DFT (LDA) gives L12 Pt3Ni (remark: doubtful) a net spin moment of 0.25 Bohr magnetons per atom.
DFT-PBEsol gives Zr2N2O (I4/mmm) a Debye temperature (elastic) of 388.6 K.
DFT-PBE predicts that orthorhombic IrPtO4 (Cmmm) (+2% [100] uniaxial strain) has a calculated electronic band gap of 0.00 eV.
r2SCAN+rVV10 predicts that trigonal silicon carbide (SiC) (P3m1) has a density of states N(E) averaged over approximately E_F ± 0.2 eV of 0.162 states/eV per atom.
DFT (LDA) predicts that trigonal CdHgTe2 (P3m1) has a lowest q = 0 optical phonon frequency ν_opt (minus sign if imaginary) of 22.33 cm^-1.
DFT (LDA) gives orthorhombic VTiSi2 (Pmmm) a unit-cell parameter a of 3.387 Å, a unit-cell parameter b of 3.746 Å, a cell parameter along the c axis of 4.114 Å, a crystal density of 4.930 g/cm^3 and a mean NN distance of 2.525 Å.
r2SCAN+rVV10 predicts that cubic palladium ditelluride (PdTe2) (Pa-3) has a mean atomic volume of 24.3 Å^3/atom. Experiment gives PdTe2 (P-3m1) a volume of 23.90 Å³/atom (113 K, diffraction).
DFT-PBEsol gives trigonal GaAlP2 (P3m1) (under 1 GPa pressure) (remark: without LO-TO splitting) a highest Γ-point phonon frequency of 444 cm^-1.
PBE0@PBE gives orthorhombic lead iodide (PbI2) (Cmce) a calculated smallest direct gap of 3.611 eV. Measurements on PbI2 (P-3m1) find a band gap of 2.55 eV.
vdW-DF-cx predicts that BN (F-43m) has a calculated electronic band gap of 4.41 eV. As measured, it has a band gap of 6.1 eV (cubic, single crystal, indirect, absorption onset, reflectance and transmittance).
AM05 predicts that TaSi4C5 (Imm2) (remark: doubtful: it includes the strain energy of another functional's geometry) has an E_form of -0.02 eV per atom.
DFT (LDA) gives orthorhombic RbVMnO6 (Imma) ((100) biaxial strain, ε = +1.5%) a net spin moment of 0.11 Bohr magnetons per atom.
AM05 gives ZrV2N3 (I4/mmm) (remark: doubtful: it includes the strain energy of another functional's geometry) an E_form of -1.23 eV per atom.
DFT-PBE gives rhombohedral SnSiGe2 (R3m) ((0001) biaxial strain, ε = +2%) a density of states N(E) averaged over approximately E_F ± 0.2 eV of 0.062 states/eV per atom, a strain energy of 7.655 meV per atom and an average of the two in-plane principal stresses (tension taken as positive) of 2.411 GPa.
PET-OMAD-S+D3(BJ) (machine-learned potential) predicts that trigonal HfSSe (P3m1) (+2% [11-20] uniaxial strain) has a strain energy of 2.858 meV per atom and a uniaxial normal stress (compression negative) of 2.159 GPa.
DFT (LDA) predicts that cubic BaFCl (F-43m) has a crystal density of 4.197 g/cm^3, a mean NN distance of 2.910 Å, a unit-cell parameter a of 6.720 Å and a ⟨d_NN⟩ (Ba site, 8-fold coordination) of 2.910 Å. As measured, BaFCl (tetragonal, P4/nmm) has a density of 4.51 g/cm³ (291 K).
DFT-HSE06 gives a two-dimensional crystal of WMoSe3S (remark: doubtful) a conduction band minimum below the vacuum level of 3.83 eV.
DFT-r2SCAN predicts that rhombohedral Sc2InAl2N5 (R-3m) has a lowest q = 0 optical phonon frequency ν_opt (minus sign if imaginary) of 114.3 cm^-1.
rigid-ion Morse (force field) predicts that monoclinic TiSi2O6 (C2) has a mean atomic volume of 14.4 Å^3/atom.
DFT (LDA) predicts that trigonal BaLi2S2 (P-3m1) has a G_VRH of 28.55 GPa, a Hill-averaged Young's modulus of 70.52 GPa, a C11 of 73.45 GPa, a C12 of 21.58 GPa and a C13 of 30.20 GPa.
GFN1-xTB (tight binding) predicts that monoclinic Ge9Sn2Si (Cm) (-0.75% [001] uniaxial strain) has a mean atomic volume of 25.2 Å^3/atom.
rev-vdW-DF2 gives rhombohedral Ga2AlB3N6 (R3) (under 6 GPa pressure) a unit-cell parameter a of 4.879 Å, a cell parameter along the c axis of 17.35 Å, a crystal density of 3.939 g/cm^3, a mean NN distance of 1.556 Å, a shortest Ga–neighbor distance in the first coordination shell of 1.778 Å and a maximum distance from Ga to its first-shell neighbors of 1.786 Å.
optB88-vdW gives monoclinic aluminum monoselenide (AlSe) (C2/m) (remark: without LO-TO splitting) a highest Γ-point phonon frequency of 455 cm^-1.
MACE-MPA-0 (machine-learned potential) gives cubic AgZn2Sn (F-43m) a mean atomic volume of 19.5 Å^3/atom.